Calculated properties

Within PBEsol, neutral antisite W on the Ta sublattice (WTa) in TaWO4 (space group Cmmm) (24-atom simulation cell, with respect to the elemental phases) is found to have a defect formation energy of 1.50 eV.
Within PBE, Cl incorporated on the O sublattice (ClO) (6-fold site) in barium zirconate (BaZrO3) (space group P63/mmc) (1 in every 18 substituted) is found to have a calculated largest spacing between adjacent energy levels near the Fermi level of 3.245 eV and a calculated energy gap between occupied and unoccupied states of 0.000 eV. As measured, undoped BaZrO3 (cubic perovskite, Pm-3m) has a band gap of 5.3 eV.
Within LDA, the (100) surface of IrPtGe2 (space group Pmn21) (7.3 Å film) is found to have an average nearest-neighbor distance ⟨dNN⟩ of 2.426 Å, a film thickness measured between the outermost atomic centers of 5.717 Å and a minimum distance between any two atoms of 2.401 Å.
A neutral O-site vacancy (VO) (site 1 of 2) in red lead (Pb3O4) (space group P42/mbc) (supercell of 28 atoms, under oxygen-rich conditions) was studied in PBEsol, where its defect formation energy equals 2.28 eV.
Within LDA, B20 cobalt monogermanide(001) surface (space group P213) (9.3 Å thick layer) is found to have a calculated energy gap of 0.00 eV. In experiments on bulk CoGe (P213), the band gap is 0 eV (metallic, no gap).
The (100) surface of K2HgO2 (space group I4/mmm) (5.8 Å film) was studied in HSE06@PBE, where its ionization potential (IP) equals 4.32 eV.
Sc2InAl2N5 (space group C2/m) was studied in PET-OMAD-S (machine-learned potential), where its Voigt–Reuss–Hill shear modulus equals 141.0 GPa and its modulus of elasticity (Hill average) equals 343.7 GPa.
CoFe (space group P2/c) was studied in r2SCAN (remark: doubtful: it includes the strain energy of another functional's geometry), where its E_form equals -0.10 eV atom⁻¹.
PdPtGe2 (space group Pmn21) was studied in LAK, where its density of states within about 0.4 eV of the Fermi energy equals 0.250 states/eV per atom.
Within HSE06, a nanosheet of GeSb2SeTe3 (space group R3m) (layer count 2) (remark: doubtful: the k-points may have missed a band edge, or a crossing of bands) is found to have a calculated energy gap of 0.15 eV.
The (10-10) surface of hcp Hf (space group P63/mmc) (10.9 Å film) was studied in PBEsol, where its work function Φ equals 3.98 eV. In experiments on Hf (P63/mmc), the work function is 3.9 eV (commercially pure, 0.2-3% Zr).
Neutral antisite Sb on the Pt sublattice (SbPt) in SrPtSb (space group P-6m2) (biaxial ε∥ = +0.75%, (0001) plane in the ordered lattice's basis, cell size 24 atoms) was studied in PBE, where its density of states within about 0.4 eV of the Fermi energy equals 0.438 states/eV per atom.